Crystal & Symmetry & System & Functional & Remark & Result & experiment \\
\hline
LaNiP$_{2}$Ru & I$\bar{4}$m2 & - & r2SCAN-L & - & volume 17.2 Å³ per atom & - \\
ordered ZnS$_{0.4}$Se$_{0.2}$Te$_{0.4}$ & R3m & +1.5% uniaxial strain along [1-100], other dimensions held & HSE06 & without LO-TO splitting & highest zone-center phonon frequency 322 cm⁻¹ & - \\
AsSeCl & C2/m & at 4 GPa & rVV10 & - & volume 22.9 Å³ per atom & - \\
Al$_{4}$AsBi$_{3}$ & Pmm2 & - & r²SCAN & - & calculated smallest direct gap 0.274 eV & - \\
stannous sulfide & I4/m & - & CHGNet 0.3.0 (machine-learned potential) & - & volume 31.0 Å³ per atom & SnS (Pnma): volume = 24.31 Å³/atom (diffraction) \\
Hf$_{2}$MoPd & Cmmm & - & HSE06 & - & volume 18.2 Å³ per atom & - \\
ordered GaP$_{0.25}$As$_{0.25}$Sb$_{0.5}$ & Pmm2 & - & HSE06 & - & calculated smallest direct gap 0.706 eV & - \\
AgCu$_{2}$Pd$_{3}$ & P$\bar{3}$m1 & - & MACE-MPA-0 (machine-learned potential) & without LO-TO splitting & highest zone-center phonon frequency 219 cm⁻¹ & - \\